Simulation summary

Formula & Space group & System & experimental value & Functional & Remark & Result \\
\hline
ErGa & Cmcm & - & ordered moment 8.7 μB (for Er, 3 K, high-resolution neutron powder diffraction) & SCAN+rVV10 & - & average DOS within approximately ±0.2 eV of the Fermi level 1.021 states/eV per atom; Fermi-surface average of v$_{F}$ 2.123 10⁵ m/s; spin polarization near the Fermi level -24.38 %; maximum local spin moment 3.156 μ_B \\
Co$_{2}$PtNi$_{2}$Al$_{5}$ & P4/mmm & (101) face, 8.3 Å thin film & - & r²SCAN & - & average DOS within approximately ±0.2 eV of the Fermi level 0.398 states/eV per atom; spin polarization near the Fermi level 15.31 %; maximum local spin moment 1.784 μ_B \\
AgSn$_{2}$Se$_{3}$ & Immm & (010) face, 5.7 Å thin film & - & r2SCAN-L & doubtful & average DOS within approximately ±0.2 eV of the Fermi level 0.442 states/eV per atom \\
BaPtIn$_{3}$ & I4mm & (100) face, 9.5 Å thin film & - & v2-sregTM & - & average DOS within approximately ±0.2 eV of the Fermi level 0.554 states/eV per atom \\